Calculated properties

Ca1 La2 Zn3 in P4/mmm; SevenNet-0 (machine-learned potential) (remark: without LO-TO splitting); highest zone-center phonon frequency 145 cm-1
L12 NbRu₃, ε_biax = -2.4% in the (111) plane, all other strains zero; PET-OMat-S (machine-learned potential) (remark: without LO-TO splitting); highest zone-center phonon frequency 234 cm-1
NaAlH4 in Cmcm; GAM (remark: without LO-TO splitting); highest zone-center phonon frequency 1821 cm-1; vs observed: NaAlH4 (I41/a): highest zone-centre phonon 1762 cm⁻¹ (Raman)
N1 V1 in P6̄2m, lattice fixed to that of TiN; r2SCAN meta-GGA (remark: without LO-TO splitting); highest zone-center phonon frequency 628 cm-1
Cu4 Te4 Ti1 in I4̄2m, ε_[110] = +0.75%, uniaxial; DFT (PBEsol) (remark: without LO-TO splitting); highest zone-center phonon frequency 282 cm-1
Ga1 In1 S2 in P2₁/m, ε_biax = +2.4% in the (010) plane, all other strains zero; DFT-LDA (remark: without LO-TO splitting); highest zone-center phonon frequency 416 cm-1
ZnIn2Se4 in P-42m, +2% biaxial strain in the (001) plane; r2SCAN meta-GGA (remark: without LO-TO splitting); highest zone-center phonon frequency 205 cm-1
Cd3 K6 O1 in C2/m; r2SCAN meta-GGA (remark: without LO-TO splitting); highest zone-center phonon frequency 278 cm-1